Calculations on Fe2Co2SiGe [#31] with HSE06 yield a net magnetization of 1.44 μB per atom.
With HSE06, we obtain for the (001) surface of orthorhombic LuFeO3 [Pnma] (10.1 Å film) a net magnetization of 1.00 μB per atom.
Calculations on a (110) slab of MgNbCo2 [#123] (8.6 Å film) with PBEsol yield a net magnetization of 0.00 μB per atom.
With PBEsol+SOC, we obtain for hexagonal Gd2O2S a net magnetization of 2.78 μB per atom.
With r2SCAN, we obtain for a (110) slab of CrNi5 [#123] (5.2 Å film) (remark: doubtful) a net magnetization of 0.74 μB per atom.
With PBEsol, we obtain for a (10-10) slab of ZrNbMn4 [#164] (8.3 Å film) (remark: doubtful) a net magnetization of 0.24 μB per atom.
Calculations on a (100) slab of Co3Si [#59] (7.9 Å film) with HSEsol yield a net magnetization of 1.30 μB per atom.
Calculations on rhombohedral CrCl3 [R-3] with mBEEF yield a net magnetization of 0.75 μB per atom. Experimentally, it has a saturation moment per atom of 0.72 μB (in a saturating field, magnetometry).
With r2SCAN, we obtain for BaMoFeP2 [I-4m2] a net magnetization of 0.49 μB per atom.
Calculations on the (100) surface of Fe2Pd6Cu [Fmmm] (5.8 Å film) with HSE06 yield a net magnetization of 0.98 μB per atom.
Calculations on SnTaVS6 [#8] with LDA yield a net magnetization of 0.16 μB per atom.
Calculations on NdIrInAl2Ga2 [#115] with mBEEF yield a net magnetization of 0.48 μB per atom.
Calculations on GdCo2B2 [#139] with PBEsol+U yield a net magnetization of 1.42 μB per atom. As measured, it has a saturation moment per atom of 1.28 μB.
With HSE06, we obtain for LiTl2TiCl6 [#164] a net magnetization of 0.10 μB per atom.
With HSE06, we obtain for the (010) surface of VNbO4 [Pbcn] (17.2 Å film) a net magnetization of 0.33 μB per atom.
With rVV10, we obtain for a sheet of Zr3VTe8 [#166] (2 layers) a net magnetization of 0.13 μB per atom.